Calculated properties

[PBE] Bi2OSeTe [R3m, rhombohedral]: computed bandgap energy = 0.70 eV
[PBE+D3(BJ)] HgZnS2 [P63mc]: stiffness matrix element C13 = 46.12 GPa, stiffness matrix element C33 = 122.4 GPa, stiffness matrix element C44 = 17.65 GPa, Hill-averaged Poisson ratio = 0.355, longitudinal wave velocity of the polycrystalline aggregate = 3.871 km s⁻¹, shear sound speed (polycrystalline) = 1.833 km s⁻¹
[LDA] Ga2CCl2 [P-3m1, trigonal]: computed bandgap energy = 0.00 eV
[GFN1-xTB (tight binding)] AlGa3O6 [Cm]: volume per atom = 11.1 Å3/atom
[LAK] SnSi5C3Ge3 [Cm, monoclinic] (remark: doubtful: it includes the strain energy of another functional's geometry): E_form = 0.36 eV per atom
[PBE] Cu2SSe [P3m1, trigonal], [0001] axis strained uniaxially by +1.5%: mean strain normal to the load axis = -0.253 %
[GFN1-xTB (tight binding)] SnSi3 [Fmm2, orthorhombic], at the lattice parameters of GeSi3: shear modulus (VRH average) = 11.75 GPa, Young's modulus (Voigt–Reuss–Hill average) = 33.99 GPa
[PBE+D3(BJ)] TiSnSe4 [P-3m1, trigonal]: volume per atom = 23.1 Å3/atom
[PBE] Fe2Co3Ni2 [I4mm, tetragonal], under uniaxial strain of +3.6% in the [110] direction, other dimensions fixed: computed bandgap energy = 0.00 eV
[PET-OMat-S (machine-learned potential)] MgMnSSe [Pmm2] (remark: not the ground state): volume per atom = 24.3 Å3/atom
[PBE] orthorhombic lead chloride: volume per atom = 28.2 Å3/atom; vs lab value: volume = 25.91 Å³/atom (diffraction)
[GFN1-xTB (tight binding)] boron nitride [Fmm2, orthorhombic], [100] axis strained uniaxially by +2.4% (remark: without LO-TO splitting): highest-frequency Γ mode without LO–TO splitting = 1225 cm⁻¹; vs lab value: unstrained BN (hexagonal, AA' stacking, P63/mmc): highest zone-centre phonon = 1366 cm⁻¹ (Raman spectroscopy)
[LAK] Lu2ZnS4 [Fd-3m, cubic]: hole effective mass (harmonic mean over directions) = 0.531 m0
[PBEsol] BST50 [R3m, rhombohedral], (0001) biaxial strain, ε∥ = +2%, ε⊥ = 0: hole effective mass (harmonic mean over directions) = 1.266 m0, total energy per atom referenced to zero strain = 10.04 meV/atom, mean in-plane stress σ∥ (positive = tensile) = 6.469 GPa
[PET-MAD-S 1.6 (machine-learned potential)] TaNbN2 [P3m1, trigonal]: stiffness matrix element C44 = 42.94 GPa
[PET-MAD-S 1.6+D3(BJ) (machine-learned potential)] TiSi4C5 [R3m], +1% biaxial strain in the (0001) plane: total energy per atom referenced to zero strain = 3.385 meV/atom, mean in-plane stress σ∥ (positive = tensile) = 5.008 GPa
[PBE+U] ZnVFeO4 [Cmcm]: cell parameter a = 5.820 Å, lattice parameter b = 9.089 Å, lattice constant c = 6.351 Å
[PBE] Sr2CeWS6 [P4/mmm, tetragonal]: DOS near EF (about ±0.2 eV) = 0.502 states/eV per atom
[PBE] 8H-ZnS [P63mc]: hole effective mass (harmonic mean over directions) = 0.403 m0; vs lab value: ZnS (phase not stated): hole mass = 0.58 m_e
[SevenNet-0 (machine-learned potential)] HfGeSi2O8 [Pm]: bulk modulus K = 247 GPa
[BKS (force field)] silica [C2/c, monoclinic], [001] axis strained uniaxially by -1.6%: volume per atom = 13.1 Å3/atom; vs lab value: unstrained SiO2 (C2/c): volume = 17.22 Å³/atom (diffraction)
[PBE] Hf4C3N [R-3m, rhombohedral], -2.4% (11-20) biaxial strain: computed bandgap energy = 0.00 eV
[MACE-MPA-0 (machine-learned potential)] Co2NiSi6 [C2/m, monoclinic], chemically ordered, C2/m: E_form = -0.47 eV per atom
[PET-OMat-S (machine-learned potential)] HgMnTe2 [R3m, rhombohedral] (remark: not the ground state): bulk modulus K = 35 GPa
[PBE] SrAl2TiO6 [P4/mmm, tetragonal]: density ρ = 4.708 g/cm3, mean nearest-neighbour (NN) spacing = 1.977 Å, cell parameter a = 3.694 Å, lattice constant c = 7.378 Å, avg. NN distance at the Ti site (12 neighbors) = 2.495 Å
[PBE] InAlPAs [Pmm2], +1.5% biaxial strain in the (001) plane: total energy per atom referenced to zero strain = 3.069 meV/atom, mean in-plane stress σ∥ (positive = tensile) = 1.377 GPa
[PBE] Ag2In2SSe3 [C2], -1.5% uniaxial strain along [100]: volume per atom = 28.6 Å3/atom
[PBEsol] Ga2AlP2Sb [Imm2], -2.25% biaxial strain in the (001) plane, other dimensions held: hole effective mass (harmonic mean over directions) = 0.202 m0, total energy per atom referenced to zero strain = 12.39 meV/atom, mean in-plane stress σ∥ (positive = tensile) = -4.062 GPa
[PET-OMAD-S (machine-learned potential)] La-123 (La-123), P = 5 GPa: volume per atom = 13.0 Å3/atom
[PBE] Sc8Zr3Fe4 [Fm-3m, cubic]: volume per atom = 19.1 Å3/atom
[vdW-DF-cx] TiMo3Se8 [P-6m2, hexagonal]: computed bandgap energy = 0.00 eV
[LDA] HfSSe [P3m1, trigonal]: computed direct band gap = 1.419 eV